Computed values

(100) RhMnZrHf surface (P4mm, tetragonal), terminated by HfZr over MnRh by r2SCAN → work function φ 4.14 eV
WSc2O6 (P42/mnm, tetragonal), Sc_W center by r2SCAN with HSE06 band edges (remark: further charges may be stable) → (-2/-3) triple acceptor level above the valence band 0.94 eV, (-2/-3) triple acceptor level below the conduction band 2.99 eV
ZnLa2BaO5 (I4/mcm, tetragonal), V_O center, multiplicity 4, Wyckoff letter c, fractional position 0, 0, 0 by DD-RSH-CAM (remark: further charges may be stable) → (+2/0) transition level above the valence band 3.87 eV, (+2/0) transition level below the conduction band 1.92 eV
(01-120) Al4CdSb4S surface (R3m, rhombohedral), terminated by CdS over Al4Sb4, from the bulk band edges by r2SCAN+rVV10 → ionization potential (IP) 5.16 eV
zinc-blende CdSe (F-43m), Ag on Cd's site by r2SCAN+rVV10 with HSE06 band edges (remark: further charges may be stable) → number of unpaired electrons in the 0 charge state 1, number of unpaired electrons in the -1 charge state 0.00
Y0.25Gd1.75O3 (Ia-3), random alloy by r2SCAN → mean first-shell distance R for Y–O pairs 2.29 Å, mean first-shell distance R for Gd–O pairs 2.32 Å
Lu3ScO6 (R-3) by r2SCAN → closest Sc–O contact distance 2.09 Å, closest Lu–O contact distance 2.16 Å
(110) A15 PtMo3 surface, terminated by a half layer of Mo over Mo and Pt by r2SCAN → γ_surf 2.98 J m⁻²
(111) Zn3Y2Ge surface (Fmmm, orthorhombic), terminated by 2 Zn over 2 Y by r2SCAN → γ_surf 1.18 J m⁻²
monoclinic hafnium oxide (P21/c, monoclinic), La_Hf–S_O pair by HSE06 (remark: the host may rearrange around La_Hf–S_O(+3); a level of La_Hf–S_O may be missing) → complex binding energy for (La_Hf–S_O)^{+3} formed from La_Hf^{-1} + S_O^{+4} (positive means attraction) 1.47 eV
bixbyite In2O3 (Ia-3), C on O's site next to Hf on In's site by r2SCAN (remark: C_O–Hf_In(+2) has rearranged away from the named sites) → (+2/0) transition level above the valence band 1.66 eV
Sr2Rh3IrSb4 (P-4m2), (001) surface, ending in Sb over RhIr by r2SCAN → work function φ 4.39 eV
titanium dioxide-II (Pbcn, orthorhombic), V_O center by r2SCAN with HSE06 band edges (remark: further charges may be stable) → (+2/+1) double donor level above the valence band 3.70 eV, (+2/+1) double donor level below the conduction band 0.49 eV
α-neodymium metaborate, Cl_O center, 8f (0.2, 0.41, 0.5) by DD-RSH-CAM (remark: 4f levels left out) → (+1/-1) transition level above the valence band 6.37 eV, (+1/-1) transition level below the conduction band 3.21 eV
CaZn2N2 (P-3m1), (01-11) surface, ending in N over CaZn2, from the bulk band edges by r2SCAN → EA 2.02 eV
(10-10) InAuY surface (P-62m, hexagonal), terminated by InAuY over In and, on the other side, terminated by In over Au by r2SCAN → average surface formation energy 1.32 J m⁻², mean tensile surface stress averaged over in-plane directions 1.3 N/m
wurtzite aluminum nitride (P63mc, hexagonal), C_N–Y_Al pair by PBE0 (remark: C_N–Y_Al(+4) may not be converged) → (+4/+3) transition level above the valence band 0.75 eV
beta-Sn (I41/amd), neutral Sn vacancy, Sn-rich by r2SCAN → defect formation enthalpy ΔH_f 0.69 eV; vs expt.: Sn (I41/amd): vacancy formation energy 0.54 eV (by Doppler broadening of positron annihilation)
(010) AlZr3C surface (Cmcm, orthorhombic), terminated by a half layer of Al over 2 Zr by r2SCAN → change in distance of the outermost Al atoms from the slab midplane on relaxation -0.20 Å
SrNiSn3 (I4mm), dilute Co solute by r2SCAN (remark: it replaces Ni) → solution energy at the solubility limit 0.24 eV, relaxation volume ΔV_rel -1.9 Å³ per solute atom
Hf (P6/mmm), dilute Al solute by r2SCAN (remark: it replaces Hf) → ΔH_sol (elemental solute reference) -0.46 eV, relaxation volume ΔV_rel -4.2 Å³ per solute atom
(101) CeTeCl surface (Pnma, orthorhombic), terminated by Cl over Ce, from the bulk band edges by r2SCAN+rVV10 → ionization potential (IP) 5.13 eV
(001) NbTiN2 surface (P4/mmm, tetragonal), terminated by NbN over TiN by r2SCAN → work function φ 2.76 eV
HgBaSe2 (Pmc21, orthorhombic), N_Se center, 2b site (0.5, 0.02, 0.28) by r2SCAN+rVV10 with HSE06 band edges → ZPL position for electron capture by a center of charge 0 0.88 eV, E_rel (e⁻ capture at q = 0) 0.46 eV, mean energy of the phonons coupled to electron capture by a center of charge 0 17 meV, lower bound on the Huang–Rhys factor S for electron capture in charge state 0 26.2, classical nonradiative multiphonon (NMP) barrier for electron capture in charge state 0 0.10 eV, free-to-bound emission peak (radiative electron capture, initial q = 0) 0.42 eV